With r²SCAN, we obtain for SrSnZr2O6 (R3) (at 4 GPa) a volume of 14.1 Å³ per atom.
Calculations on BeZn5Se2Te4 (P3m1) with PBEsol0 yield a calculated energy gap of 2.31 eV.
With HISS, we obtain for La2YMn4Sn4 (Immm) (at 6 GPa) (remark: not the ground state) a calculated energy gap of 0.00 eV.
Calculations on Mn3AlB4 (Pmmm) with PBEsol+DMFT yield a maximum long-time d-shell magnetic moment in the paramagnetic phase of 1.365 Bohr magnetons and a largest instantaneous d-electron local moment of 2.210 Bohr magnetons.
With v2-sregTM, we obtain for ordered Pd2Al1.5Ga1.5 (Pm) (Pm order with 61% unlike pairs) a DOS near E_F (about ±0.4 eV) of 0.264 states/eV per atom.
Calculations on AgCu2AsSe4 (P-42m) with sX-LDA yield a calculated energy gap of 0.00 eV.
With r²SCAN, we obtain for Pd2CuAl (P4/mmm) (on the lattice of Pd2CuIn) an average distance from each atom to its closest neighbor of 2.746 Å and an avg. NN distance at the Al site (12 neighbors) of 2.788 Å.
With rMS-RPBEl, we obtain for La3B2C2N2 (C2/m) (+1% biaxial strain in the (100) plane, other dimensions held) a DOS near E_F (about ±0.2 eV) of 0.227 states/eV per atom.
With PET-OMAD-S (machine-learned potential), we obtain for TaNbO5 (Pm) (at 10 GPa) a volume of 12.1 Å³ per atom.
Calculations on Y3Li4Ge4 (Immm) (on the lattice of Y3Cu4Ge4) with GGA-PBEsol yield a DOS near E_F (about ±0.4 eV) of 0.235 states/eV per atom, a G_H of 62.04 GPa, a Hill-averaged Young's modulus of 149.8 GPa, a Poisson's ratio from the Hill-averaged bulk and shear moduli of 0.207, a polycrystalline P-wave velocity of 5.690 km/s and a polycrystalline transverse sound velocity of 3.459 km/s.
Calculations on AlBNP (C2/m) (at 15 GPa) with MN15-L yield a calculated energy gap of 1.41 eV.
Calculations on Sc2MnTeO8 (Cmmm) (no spin) with GGA-PBEsol yield a volume of 11.1 Å³ per atom.
Calculations on Gd3S2F4 (I4/mmm) (+1.5% uniaxial strain along [001]) with HSEsol yield a calculated energy gap of 0.00 eV.
With mBEEF, we obtain for CdI2-type TiTe2 (-3% biaxial strain in the (11-20) plane, other dimensions held) a calculated energy gap of 0.00 eV. When unstrained TiTe2 (P-3m1) is measured, the band gap is 0 eV (metallic, no gap).
Calculations on Nb7Ni (R-3m) (on the lattice of Nb7Pt) with r²SCAN yield a DOS near E_F (about ±0.4 eV) of 0.978 states/eV per atom.
Calculations on Hg3Zn4Te7 (Cm) with Stillinger-Weber (force field) yield a bulk elastic modulus of 48 GPa.
With PET-OMat-S (machine-learned potential), we obtain for Ta5C3Sb2 (R-3m) an E_form of -0.37 eV atom⁻¹.
With HSE, we obtain for Ba4YBiO8 (Cmmm) (on the lattice of Ba4YSbO8) a calculated energy gap of 3.67 eV.
Calculations on FeNi4PdSb (P4/mmm) with optPBE-vdW yield a magnetization M of 0.00 μ_B/atom.
With OFR2, we obtain for Sr2TiBiS6 (R-3) a DOS near E_F (about ±0.2 eV) of 0.575 states/eV per atom.
With r²SCAN, we obtain for LiO2 (Pa-3) (at 2.5 GPa) a DOS near E_F (about ±0.4 eV) of 1.183 states/eV per atom.
With GGA-PBEsol, we obtain for pyrite-type PtAs2 a calculated minimum direct energy gap of 0.970 eV.
With r²SCAN, we obtain for CuZrF6 (R-3) a calculated energy gap of 0.00 eV.
With r2SCAN+SOC, we obtain for NbMoB2 (Amm2) a DOS near E_F (about ±0.2 eV) of 0.373 states/eV per atom.